1. InGa<sub>3</sub>Al<sub>4</sub>As<sub>8</sub> (space group R3m): DFT-PBEsol bulk modulus B<sub>0</sub> 68 GPa
2. CsCO<sub>3</sub> (space group R-3c): DFT-r2SCAN (remark: doubtful: two programs disagree under PBEsol) unit-cell parameter c 22.57 angstrom
3. Ti<sub>3</sub>Ru (space group Fm-3m): rVV10 theoretical band gap 0.00 eV
4. TiRuPdGa (space group I-4m2): DFT-HSE06 Θ<sub>D</sub> (elastic) 427.7 K
5. NaZnP (space group P6<sub>3</sub>/mmc): DFT-PBEsol (remark: doubtful) low-frequency dielectric constant 15.5
6. NaMoTl<sub>2</sub>F<sub>6</sub> (space group Fm-3m): DFT-HSE06 frequency of the lowest Γ-point optical mode (negative values denote imaginary frequencies) 23.08 1/cm
7. SrN<sub>6</sub> (space group Fddd): DFT (LDA) (remark: doubtful: it includes the strain energy of another functional's geometry) E<sub>f</sub> -0.47 eV per atom; vs observed: formation enthalpy 0.013 eV/atom (298 K)
8. KCu4P3 (space group R-3m): r²SCAN+D3(BJ)-ATM atomic volume 17.0 Å³ per atom
9. Co<sub>4</sub>N (space group Pm-3m), (111) biaxial strain, ε = -1.5%: AM05 N(E) within ~0.2 eV of E<sub>F</sub> 1.343 states/eV per atom, degree of spin polarisation around E<sub>F</sub> -76.09 %, largest single-site spin moment (m<sub>max</sub>) 1.886 μB, strain energy E<sub>s</sub> 5.375 meV per atom, mean biaxial stress (tension positive) -5.853 GPa; vs observed: Co4N (Pm-3m): ordered moment 1.75 μB (film, for Co, 17 K, polarised neutron reflectivity at 0.5 T)
10. PdSe<sub>2</sub> (space group Pbca), uniaxial strain ε = +2% along [100]: optB86b-vdW strain energy E<sub>s</sub> 0.895 meV per atom, uniaxial tensile stress (negative in compression) 0.762 GPa
11. WCrN (space group P4/nmm): MACE-MPA-0 (machine-learned potential) bulk modulus B<sub>0</sub> 236 GPa
12. SnSi<sub>2</sub> (space group P3m1), (0001) biaxial strain, ε = +2.4%: SevenNet-0 (machine-learned potential) strain energy E<sub>s</sub> 8.713 meV per atom, mean biaxial stress (tension positive) 2.241 GPa
13. VNiGa2 (space group P4/mmm): DFT-HSE06 Θ<sub>D</sub> (elastic) 432.4 K
14. ordered ZrS₀.₅Se₀.₅Te (space group P3m1, #156), at 1.5 GPa: r²SCAN+D3(BJ) frequency of the lowest Γ-point optical mode (negative values denote imaginary frequencies) 29.94 1/cm
15. ScRh<sub>2</sub>NiB (space group P4/mmm): DFT-r2SCAN (remark: without LO-TO splitting) highest-frequency Γ mode without LO–TO splitting 610 1/cm
16. CrMoRu (space group Imma): DFT-r2SCAN N(E) within ~0.4 eV of E<sub>F</sub> 0.739 states/eV per atom, highest phonon frequency at q = 0 for the cell used in the calculation 402.0 1/cm